Formula, Space group, System, measured, Theory, Remark, Result
Ru4Ge3Si, R3, -, -, LDA (VWN), doubtful: the gap is so narrow that the bands may be crossed or inverted, computed band gap 0.12 eV
RuCu2, Fm-3m, -, -, PET-OMat-S (machine-learned potential), -, volume per atom 15.6 Å³/atom
NbFeB, P-62m, -, -, revPBE, -, DOS near EF (about ±0.2 eV) 0.664 states/eV per atom; spin polarization near EF 0.88 %
MnFe2Co, P3m1, -, -, PBE, -, DOS near EF (about ±0.2 eV) 1.322 states/eV per atom; ⟨vF⟩ 2.633 10⁵ m/s; spin polarization near EF 3.15 %; largest local spin magnetic moment μ_spin 1.271 Bohr magnetons; free-carrier plasma energy averaged over all directions 5.348 eV; ωp (basal plane) 5.665 eV
Y4NiCd, F-43m, -, a = 13.56 Å (Guinier powder X-ray diffraction), PBE, -, cell parameter a 13.54 Å
MgScGaO4, R3m, +4.5% uniaxial strain along [0001], -, PET-OMat-S (machine-learned potential), -, energy difference ΔE with respect to the unstrained lattice 11.60 meV per atom; uniaxial stress σ (positive in tension) 7.106 GPa
In4AlP4As, Cm, on the lattice of In4AlP4Sb, -, PBE+D3, -, computed smallest direct gap 0.300 eV
Cd4Mn2Se3Te3, Pm, -, -, PET-OMat-S+D3(BJ) (machine-learned potential), -, volume per atom 30.1 Å³/atom
GdRu2, Fd-3m, "+2.4% biaxial strain in the (001) plane, other dimensions held", -, PET-OMat-S (machine-learned potential), -, "energy difference ΔE with respect to the unstrained lattice 19.59 meV per atom; average in-plane normal stress (+ tensile, − compressive) 6.856 GPa"
AgAlPt3O8, R3m, -1% biaxial strain in the (0001) plane, -, PBE, -, effective mass of electrons 1.01 m₀
Bi8Te9, R-3m, +1% biaxial strain in the (0001) plane, unstrained Bi8Te9 (R-3m): volume 34.02 Å³/atom (diffraction), r2SCAN+D3(BJ), -, volume per atom 35.2 Å³/atom
K2AgGaF6, Fm-3m, -, -, PET-OMat-S+D3(BJ) (machine-learned potential), without LO-TO splitting, highest phonon wavenumber at q = 0 (without LO–TO splitting) 526 1/cm
GaAlPSb, Pmm2, -, -, TPSS, -, effective mass of electrons 0.15 m₀
monoclinic hafnium oxide, P21/c, -2% uniaxial strain along [010], -, PET-OMAD-S (machine-learned potential), -, energy difference ΔE with respect to the unstrained lattice 3.415 meV per atom; uniaxial stress σ (positive in tension) -4.642 GPa
graphite (C), P63/mmc, "+3% biaxial strain in the (0001) plane, other dimensions held", -, r2SCAN+rVV10, doubtful, wavenumber of the lowest-lying optical phonon at the Brillouin zone centre (negative if imaginary) 40.22 1/cm
tin dioxide, P3221, -, "SnO2 (rutile, P42/mnm): band gap 3.5 eV", HSE06, -, computed band gap 3.34 eV